{"compound": "TiSSe", "space_group": "P-3m1, trigonal", "system": "+2% uniaxial strain along [1-100]", "method": "LDA+SOC", "density of states N(E) averaged over approximately EF ± 0.2 eV [states/eV per atom]": 0.288}
{"compound": "HfCoIr2Si4", "space_group": "Pm, monoclinic", "system": "+3% biaxial strain in the (001) plane", "method": "PBE", "density of states N(E) averaged over approximately EF ± 0.2 eV [states/eV per atom]": 0.336}
{"compound": "Hf2ZrCN", "space_group": "R3m, rhombohedral", "system": "-1% biaxial strain in the (0001) plane", "method": "SCAN", "density of states N(E) averaged over approximately EF ± 0.2 eV [states/eV per atom]": 0.687, "strain-induced change in total energy [meV per atom]": 3.633, "average in-plane stress (tensile positive) [GPa]": -4.022}
{"compound": "HfCoGe2Si2", "space_group": "R3m, rhombohedral", "method": "WC", "density of states N(E) averaged over approximately EF ± 0.2 eV [states/eV per atom]": 0.287}
{"compound": "Mg3Ag4In", "space_group": "R-3m", "system": "-0.5% biaxial strain in the (0001) plane", "method": "PBE", "density of states N(E) averaged over approximately EF ± 0.2 eV [states/eV per atom]": 0.252}
{"compound": "C54-TiSi2", "method": "PBE", "density of states N(E) averaged over approximately EF ± 0.2 eV [states/eV per atom]": 0.372}
{"compound": "ScZnGe", "space_group": "P-62m, hexagonal", "method": "PBEsol", "density of states N(E) averaged over approximately EF ± 0.2 eV [states/eV per atom]": 0.791}
{"compound": "Li3Ga", "space_group": "Fm-3m, cubic", "method": "PBE+D3", "density of states N(E) averaged over approximately EF ± 0.2 eV [states/eV per atom]": 0.376, "mean magnitude of the group velocity on the Fermi surface [10⁵ m/s]": 8.436}
{"compound": "Hg2F", "space_group": "P-3m1, trigonal", "method": "PBEsol", "density of states N(E) averaged over approximately EF ± 0.2 eV [states/eV per atom]": 0.249, "mean magnitude of the group velocity on the Fermi surface [10⁵ m/s]": 10.08}
{"compound": "NbP", "space_group": "P-6m2", "system": "-0.75% biaxial strain in the (10-10) plane", "method": "optB88-vdW", "density of states N(E) averaged over approximately EF ± 0.2 eV [states/eV per atom]": 0.357, "mean magnitude of the group velocity on the Fermi surface [10⁵ m/s]": 2.975, "strain-induced change in total energy [meV per atom]": 1.964, "average in-plane stress (tensile positive) [GPa]": -2.469}
{"compound": "B2 NiAl", "space_group": "Pm-3m, cubic", "system": "at 2.5 GPa", "method": "r2SCAN", "density of states N(E) averaged over approximately EF ± 0.2 eV [states/eV per atom]": 0.395, "mean magnitude of the group velocity on the Fermi surface [10⁵ m/s]": 7.610, "melting temperature [K]": 2159, "experiment": "NiAl (Pm-3m) at ambient pressure: melting point 1955 K (differential thermal analysis)"}
{"compound": "δ1-MoN", "system": "+2% uniaxial strain along [1-100], other dimensions held", "method": "LDA", "density of states N(E) averaged over approximately EF ± 0.2 eV [states/eV per atom]": 0.539, "mean magnitude of the group velocity on the Fermi surface [10⁵ m/s]": 6.274, "strain-induced change in total energy [meV per atom]": 8.104, "longitudinal stress in uniaxial tension (+) or compression (−) [GPa]": 12.81}
{"compound": "TiPtSi2", "space_group": "Pmmm, orthorhombic", "method": "PBEsol", "density of states N(E) averaged over approximately EF ± 0.2 eV [states/eV per atom]": 0.543, "mean magnitude of the group velocity on the Fermi surface [10⁵ m/s]": 4.484}
{"compound": "NiRuAl2", "space_group": "P4/mmm", "method": "LDA", "density of states N(E) averaged over approximately EF ± 0.2 eV [states/eV per atom]": 0.338, "mean magnitude of the group velocity on the Fermi surface [10⁵ m/s]": 5.474}
{"compound": "PtNiCu3", "space_group": "R3m, rhombohedral", "system": "+2% biaxial strain in the (0001) plane", "method": "LDA", "density of states N(E) averaged over approximately EF ± 0.2 eV [states/eV per atom]": 0.817, "spin polarization P close to the Fermi level [%]": -37.51, "largest single-site spin moment (m_max) [μ_B]": 0.344}
{"compound": "TaWCSi", "space_group": "R3m, rhombohedral", "system": "+1% biaxial strain in the (0001) plane", "method": "PBE", "density of states N(E) averaged over approximately EF ± 0.2 eV [states/eV per atom]": 0.727, "mean magnitude of the group velocity on the Fermi surface [10⁵ m/s]": 4.112, "strain-induced change in total energy [meV per atom]": 1.789, "average in-plane stress (tensile positive) [GPa]": 2.219}
{"compound": "MnN", "space_group": "Fm-3m, cubic", "method": "AM05", "remark": "not the ground state", "density of states N(E) averaged over approximately EF ± 0.2 eV [states/eV per atom]": 0.604, "mean magnitude of the group velocity on the Fermi surface [10⁵ m/s]": 5.108, "spin polarization P close to the Fermi level [%]": -15.40, "largest single-site spin moment (m_max) [μ_B]": 2.520, "experiment": "MnN (θ, tetragonally distorted rocksalt, I4/mmm): ordered moment 3.3 μB (for Mn, 298 K, neutron powder diffraction)"}
{"compound": "HgSiN2", "space_group": "R-3m, rhombohedral", "system": "at 2.5 GPa", "method": "r2SCAN+rVV10", "remark": "doubtful", "density of states N(E) averaged over approximately EF ± 0.2 eV [states/eV per atom]": 0.068}
{"compound": "K2AuFeH6", "space_group": "P4/mmm, tetragonal", "method": "PBEsol", "density of states N(E) averaged over approximately EF ± 0.2 eV [states/eV per atom]": 0.527, "spin polarization P close to the Fermi level [%]": -80.86, "largest single-site spin moment (m_max) [μ_B]": 2.167}
{"compound": "CuMg4P3", "space_group": "P-6m2, hexagonal", "system": "at 1 GPa", "method": "PBEsol", "density of states N(E) averaged over approximately EF ± 0.2 eV [states/eV per atom]": 0.313}
{"compound": "YAsSe2Te2", "space_group": "P-6m2, hexagonal", "method": "PBE+D3(BJ)", "density of states N(E) averaged over approximately EF ± 0.2 eV [states/eV per atom]": 0.616}
{"compound": "LiCaCu4", "space_group": "Cmmm", "system": "+0.5% biaxial strain in the (100) plane", "method": "AM05", "density of states N(E) averaged over approximately EF ± 0.2 eV [states/eV per atom]": 0.393, "strain-induced change in total energy [meV per atom]": 0.218, "average in-plane stress (tensile positive) [GPa]": 0.482}
{"compound": "Sc2YN3", "space_group": "P-3m1, trigonal", "system": "+1% biaxial strain in the (0001) plane", "method": "PBE", "density of states N(E) averaged over approximately EF ± 0.2 eV [states/eV per atom]": 0.019}
{"compound": "Co2NiAg", "space_group": "I4/mmm", "method": "PBEsol", "density of states N(E) averaged over approximately EF ± 0.2 eV [states/eV per atom]": 1.308, "mean magnitude of the group velocity on the Fermi surface [10⁵ m/s]": 2.545, "spin polarization P close to the Fermi level [%]": -77.08, "largest single-site spin moment (m_max) [μ_B]": 1.707}